Calculated properties

MgZr$_{3}$ (P4/mmm, #123), neutral zirconium vacancy (next to 4 Mg and 8 Zr), 36-atom supercell, Mg-rich conditions by PET-MAD-S 1.6 (machine-learned potential) → formation energy 1.85 eV
Pd8Zn2As (Immm), (001) surface, 19.7 Å film by r2SCAN meta-GGA → surface energy 1.43 J/m²
cobalt pyrovanadate(110) surface (C2/m, #12), 9.8 Å thin film by HSE06 hybrid DFT → computed band gap 3.28 eV
Au$_{2}$GeSb (R$\bar{3}$m, #166), neutral antimony vacancy, 28-site supercell, all Δμ = 0 relative to the elemental phases by r2SCAN meta-GGA (remark: doubtful: the cell's symmetry or starting geometry may have kept it from a lower structure) → formation energy 1.25 eV
Ag2SnSTe2 (Cmc21) by HSE06 hybrid DFT → median energy of the optical transitions 4.337 eV
CrMo$_{5}$Ge$_{2}$ (P$\bar{4}$m2, #115) by SevenNet-l3i5 (machine-learned potential) → formation energy -0.15 eV per atom
Zn2Ta3NbN8 (R-3m) by HSE06 hybrid DFT → computed band gap 0.64 eV
ZrNbTe$_{4}$ (P$\bar{3}$m1, #164), vanadium incorporated on the niobium sublattice, 1 of 4 replaced by rVV10 → density of states within about 0.4 eV of the Fermi level 0.527 states/eV per atom, spin polarisation near the Fermi level 9.49 %, net spin moment of the cell 2.602 μB, largest spin moment on one atom 1.863 μB
CdHg$_{4}$S$_{2}$Se$_{3}$ (Cm, #8) by PET-MAD-S 1.6 (machine-learned potential) → volume 28.1 Å³ per atom
Be$_{2}$HgZnTe$_{4}$ (P3m1, #156), bismuth incorporated on the tellurium sublattice (next to 1 Be and 3 Zn), 1 of 16 replaced by DFT (PBEsol) → computed widest gap near the Fermi level 0.551 eV, computed gap between filled and empty levels 0.000 eV
Ga5P4Sb (Cm), (010) surface, 7.9 Å film by HSE12 → computed smallest direct gap 2.271 eV
InGaAlSb$_{3}$ (P2, #3) by PBEsol+D3 → computed gap between filled and empty levels 0.184 eV
Ba4Si2Te5S3 (P1) by HSE06 hybrid DFT → computed band gap 2.61 eV
Hf$_{6}$Sn$_{2}$Ge (P$\bar{6}$2m, #189) by SevenNet-0 (machine-learned potential) → formation energy -0.46 eV per atom
AgIn$_{2}$AsSe$_{2}$ (I$\bar{4}$m2, #119) by r2SCAN meta-GGA → volume 28.2 Å³ per atom
La$_{2}$Cu$_{2}$Ga(101) surface (P4/mbm, #127), 5.2 Å thin film by HSE06 hybrid DFT (remark: doubtful) → density of states within about 0.2 eV of the Fermi level 0.561 states/eV per atom
MgCdZnTe$_{3}$(010) surface (Cm, #8), 6.7 Å thin film by r2SCAN meta-GGA → surface energy 0.33 J/m²
MoAl4 (I4/m), (100) surface, 13.1 Å film by DFT-LDA → density of states within about 0.2 eV of the Fermi level 0.563 states/eV per atom
SrRhAs(001) surface (P2$_{1}$3, #198), 13.0 Å thin film by r2SCAN meta-GGA → surface energy 1.07 J/m²
Zr$_{3}$Nb$_{2}$MoN$_{6}$ (P$\bar{6}$m2, #187), neutral antisite molybdenum on the zirconium sublattice (site 2 of 2), 48-site supercell, all Δμ = 0 relative to the elemental phases by SG4 (remark: doubtful: it includes the strain energy of another functional's geometry) → formation energy 2.46 eV
NbWMo3 (I4mm), (100) surface, 6.3 Å film by r²SCAN+SOC → work function 3.96 eV
NbMn$_{2}$ Laves phase(10$\bar{1}$0) surface, 8.2 Å thin film by r2SCAN meta-GGA → density of states within about 0.2 eV of the Fermi level 1.365 states/eV per atom
Cd6SSe5 (Cmmm) by r2SCAN meta-GGA → lattice constant a 5.649 Å, lattice constant b 16.95 Å, lattice constant c 5.650 Å
HfTi4C2N3 (I4mm), Zr substituting for Hf, 1 in 5 by r²SCAN+SOC → density of states within about 0.4 eV of the Fermi level 0.312 states/eV per atom
Fe$_{4}$PtNi(110) surface (Pmmm, #47), 4.2 Å thin film by HSE12s → computed band gap 0.00 eV
RhPt$_{2}$Ni$_{5}$ (I4/mmm, #139) by r2SCAN meta-GGA → density 13.19 g/cm³, mean distance to the nearest neighbour 2.581 Å, lattice constant a 5.260 Å, lattice constant c 7.157 Å, mean distance from Ni to its 12 nearest neighbours 2.597 Å
V5Ga2C3 (R-3m), neutral V-on-Ga antisite, 40-atom cell by DFT (PBEsol) → density of states within about 0.4 eV of the Fermi level 0.575 states/eV per atom
Ca$_{4}$La$_{2}$As$_{3}$O$_{2}$ (I4/mmm, #139) by DFT (PBEsol) → density of states within about 0.4 eV of the Fermi level 0.262 states/eV per atom, shear modulus (Hill average) 40.68 GPa, Young's modulus (Hill average) 102.1 GPa, elastic constant C11 118.0 GPa, elastic constant C12 60.13 GPa, elastic constant C13 31.63 GPa
Ta$_{3}$Mo$_{2}$ (I4/mmm, #139), lead incorporated on the molybdenum sublattice, 1 of 10 replaced by r2SCAN meta-GGA → density of states within about 0.4 eV of the Fermi level 0.685 states/eV per atom
Sr$_{2}$TcO$_{4}$, film, in (001) orientation,, ca. 13 Å thick, outermost strontium exchanged for lead by r2SCAN meta-GGA → work function 2.60 eV
indium monosulfide (Pnnm, #58), tellurium incorporated on the sulfur sublattice, 1 of 16 replaced by PBEsol0 → computed widest gap near the Fermi level 2.561 eV, computed gap between filled and empty levels 2.561 eV; vs measured: undoped InS (Pnnm): band gap 1.9 eV (single crystal, 300 K, optical measurements)
Y$_{2}$FeGa$_{6}$(111) surface (Fm$\bar{3}$m, #225), 14.8 Å thin film by DFT (PBEsol) → magnetic moment 0.21 μB per atom